DFT results

At the DFT (r2SCAN) level, the (116) surface of TiAl3 in I4/mmm shows a surface energy γ of 1.67 J/m^2.

At the DFT (r2SCAN) level, magnesium molybdate in #2 shows a compression modulus of 130 GPa.

According to DFT (r2SCAN), HgIn<sub>2</sub>Te<sub>2</sub> in #11 has a formation energy from the elements of -0.28 eV per atom.

At the DFT (r2SCAN) level, Ca2TiTaO6 in P21/m shows a site magnetic moment (max.) of 0.49 Bohr magnetons, a μ<sub>0M</sub> of 0.00 T, an abs((N_↑ − N_↓)/(N_↑ + N_↓)) at E<sub>F</sub> of 0.00 % and an energy of the lowest non-ferromagnetic order relative to the ferromagnetic state of -16 meV per magnetic atom.

According to r²SCAN+DMFT at 600 K with a fixed double counting, ScFeGe in #189 has a magnetic-ion character at the poorer band edge in DMFT, set to 0 if gapless or if a wide band determines the gap of 0.00 % and a DMFT average long-lived local moment per Fe atom of 1.27 Bohr magnetons.

At the the RPA on the volume (on r²SCAN's orbitals) level, MnTh<sub>2</sub>N<sub>3</sub> in #71 shows a RPA atomic volume of 14.28 Å3/atom.

At the r²SCAN+rVV10 level, La3SiSb in Cmmm shows a mass density of 6.12 g/cm^3, an energy relative to the most stable decomposition products of 36 meV atom⁻¹, a cohesive energy of the solid of 5.04 eV per atom and a density of states at the Fermi level of 0.45 per eV per atom.

At the r²SCANh level, perovskite CaMoO<sub>3</sub> shows a site magnetic moment (max.) of 0.96 Bohr magnetons, a μ<sub>0M</sub> of 0.00 T and an energy of the lowest non-ferromagnetic order relative to the ferromagnetic state of -110 meV per magnetic atom.

According to r²SCAN+rVV10, calcium selenate in #88 has a theoretical direct gap E<sub>g</sub>^dir of 4.51 eV.

At the hybrid DFT (HSE06) level, BaCaNI in R-3m shows a theoretical direct gap E<sub>g</sub>^dir of 2.57 eV and a theoretical band gap including spin-orbit coupling of 2.56 eV.

According to DFT (r2SCAN), EuGa<sub>4</sub> (110) in #139 has a WF of 3.81 eV.

According to DFT (r2SCAN), YTh<sub>2</sub>Si<sub>2</sub> in #127 has a shear modulus G of 52 GPa and a Young modulus of 131 GPa.

At the DFT (r2SCAN) level, La3Pd2Ge2 in Immm shows a mass density of 7.21 g/cm^3, an energy relative to the most stable decomposition products of 51 meV atom⁻¹, a cohesive energy of the solid of 4.88 eV per atom and a density of states at the Fermi level of 0.82 per eV per atom.

Measurements on MgAl2S4 (Pnma) find a band gap of 4.33 eV (single crystal, 13 K, optical absorption). At the hybrid DFT (HSE06) level, magnesium thioaluminate in #166 shows a theoretical direct gap E<sub>g</sub>^dir of 3.17 eV.

According to DFT (r2SCAN), RuSi<sub>2</sub> in #64 has a mass density of 6.25 g/cm^3, an energy relative to the most stable decomposition products of -46 meV atom⁻¹ and a cohesive energy of the solid of 5.77 eV per atom.

At the r²SCAN+rVV10 level, CaSbO<sub>2</sub>I in #63 shows a formation energy from the elements of -2.07 eV per atom.

At the DFT (r2SCAN) level, Sc<sub>5</sub>O<sub>7</sub> (31-1) in #12 shows a surface energy γ of 1.30 J/m^2.

At the hybrid DFT (HSE06) level, Mg3Si2O5(OH)4 in P31m shows a theoretical direct gap E<sub>g</sub>^dir of 6.28 eV.

At the r²SCAN+rVV10 level, Ba<sub>5</sub>Sb<sub>2</sub>O<sub>2</sub> in #123 shows a cell volume per atom of 33.1 Å3/atom.

At the r²SCAN+rVV10 level, RbSm<sub>2</sub>Ag<sub>3</sub>Se<sub>5</sub> in #63 shows a mass density of 6.42 g/cm^3 and an energy relative to the most stable decomposition products of -16 meV atom⁻¹.

At the DFT (r2SCAN) level, FeRhS<sub>4</sub> in #14 shows a cell volume per atom of 14.3 Å3/atom.

At the DFT (r2SCAN) level, half-Heusler TiRhSb in F-43m shows a net magnetic moment μ of 0.00 Bohr magnetons per atom.

According to DFT (r2SCAN), the (11-20) face of Pt3TbZn2 in P6_3/mmc, No. 194 has a WF of 4.25 eV.

According to r²SCAN+rVV10, HoTiO<sub>3</sub>Cl (001) in #12 has a surface energy γ of 0.24 J/m^2.